Simulation summary

[r2SCAN meta-GGA] ZrRh2Pd2 (space group Cmmm): formation enthalpy = -0.65 eV per atom
[r2SCAN meta-GGA] Si9O4N7(1 0 0) slab (space group P21, No. 4) (remark: may be polar): surface energy γ = 2.45 J m⁻²
[r²SCAN+rVV10] VMo2N5 (space group Cmcm): average volume per atom = 11.4 Å³ per atom
[r2SCAN meta-GGA] Mg2Zn3O5 (space group Pna21), (120) surface: E_vac − E_VBM = 6.28 eV
[HSE06 hybrid DFT] AgSi2P3 (space group Cc): calculated minimum direct band gap = 0.88 eV
[r2SCAN meta-GGA] TlSc3S5 (space group P21/m, No. 11): modulus of rigidity (G) = 26 GPa, Young's modulus of elasticity = 65 GPa
[r2SCAN meta-GGA] NiZr2N3 (space group P21/m), (10-1) surface: surface energy γ = 1.31 J m⁻²
[HSE06 hybrid DFT] RaGe2O5 (space group Cmce, No. 64): calculated electronic band gap = 3.78 eV
[r2SCAN meta-GGA] beta-trisilicon tetranitride: formation enthalpy = -1.28 eV per atom; vs expt.: formation enthalpy -828 kJ/mol (powder, 298.15 K, fluorine combustion calorimetry)
[r2SCAN meta-GGA] Pb2Hf5N4 (space group R-3m, No. 166): formation enthalpy = -1.35 eV per atom
[r²SCAN+rVV10] BaMg2Bi2 (space group P3m1, No. 156): formation enthalpy = -0.50 eV per atom
[r²SCAN+rVV10] SbAs (antimony arsenide) (space group P213, No. 198): net magnetic moment μ = 0.00 Bohr magnetons per atom
[HSE06 hybrid DFT] NdSm2Ta3O12 (space group P21/c) (remark: 4f levels left out): calculated electronic band gap = 5.24 eV
[RPA, on RPBE's structures] orthorhombic palladium monosilicide(0 1 1) slab, sites: 1: H adsorption energy (RPA) = -0.58 eV, RPA adsorption energy of CO = -0.15 eV, E_ads(H) − E_ads(CO) (RPA) = -0.43 eV
[r²SCAN+U ΔSCF, scaled to measurement] β-C2S: estimated energy of the first Ce³⁺ 4f–5d absorption band = 3.49 eV
[r2SCAN meta-GGA] Ho2Pt (space group I4/mcm, No. 140): average volume per atom = 24.8 Å³ per atom
[r2SCAN meta-GGA] CaHf3N4 (space group R-3m, No. 166): theoretical density = 10.72 g/cm³, signed distance to the hull of all other phases (positive above) = 12 meV/atom, crystal binding energy relative to isolated atoms = 6.90 eV per atom, density of states at the Fermi energy = 0.19 per eV per atom
[r2SCAN meta-GGA] Ba26LaO27 (space group Fm-3m, No. 225): modulus of rigidity (G) = 37 GPa, Young's modulus of elasticity = 96 GPa
[r2SCAN meta-GGA] Sc5Pt26Te10 (space group I4, No. 79): average volume per atom = 20.4 Å³ per atom
[HSE06 hybrid DFT] Fe(SCN)2 (space group C2/m): calculated electronic band gap = 2.92 eV; vs expt.: band gap 3.2 eV (powder, diffuse reflectance)
[DFT-LDA] Sc2ZrWRu4 (space group R-3m, No. 166): modulus of rigidity (G) = 100 GPa, Young's modulus of elasticity = 260 GPa
[r²SCAN+U] Eu2Mo3O12 (europium(III) molybdate) (space group Pba2, No. 32): average volume per atom = 17.4 Å³ per atom; vs expt.: volume 17.17 Å³/atom (300 K, diffraction)
[r2SCAN meta-GGA] Pt5SnBi (space group I4/mmm, No. 139): theoretical density = 17.52 g/cm³, signed distance to the hull of all other phases (positive above) = 18 meV/atom, crystal binding energy relative to isolated atoms = 5.14 eV per atom, density of states at the Fermi energy = 0.47 per eV per atom
[a search for surface states (r²SCAN)] CaGaAl3O7 (space group C2, No. 5): calculated energy range of the band gap covered by surface states = 0.00 eV, calculated extent of occupied surface states into the band gap = 0.00 eV, calculated extension of empty surface states into the gap from the conduction band edge = 0.00 eV
[r2SCAN meta-GGA] YNi11Si (space group C2/m, No. 12): formation enthalpy = -0.24 eV per atom
[r2SCAN meta-GGA] NaBa4SiS4 (space group C2, No. 5): average volume per atom = 31.7 Å³ per atom
[r²SCAN+rVV10] Be3ZnPo4 (space group P3m1, No. 156): net magnetic moment μ = 0.00 Bohr magnetons per atom
[r2SCAN meta-GGA] Ag3Si4H4I3 (space group P-1): theoretical density = 3.71 g/cm³, signed distance to the hull of all other phases (positive above) = 26 meV/atom, crystal binding energy relative to isolated atoms = 2.99 eV per atom
[r2SCAN meta-GGA] CaV3Sb4 (space group Fmmm): modulus of rigidity (G) = 46 GPa, Young's modulus of elasticity = 108 GPa
[r2SCAN meta-GGA] ScTi2N3 (space group Immm, No. 71): theoretical density = 5.05 g/cm³, signed distance to the hull of all other phases (positive above) = 18 meV/atom, crystal binding energy relative to isolated atoms = 6.63 eV per atom, density of states at the Fermi energy = 0.34 per eV per atom
[DFT (PBEsol)] Au2Ta4N3 (space group P63/mmc): net magnetic moment μ = 0.00 Bohr magnetons per atom
[r²SCAN+rVV10] ZrSiTe (zirconium silicon telluride) (space group P4/nmm, No. 129): net magnetic moment μ = 0.00 Bohr magnetons per atom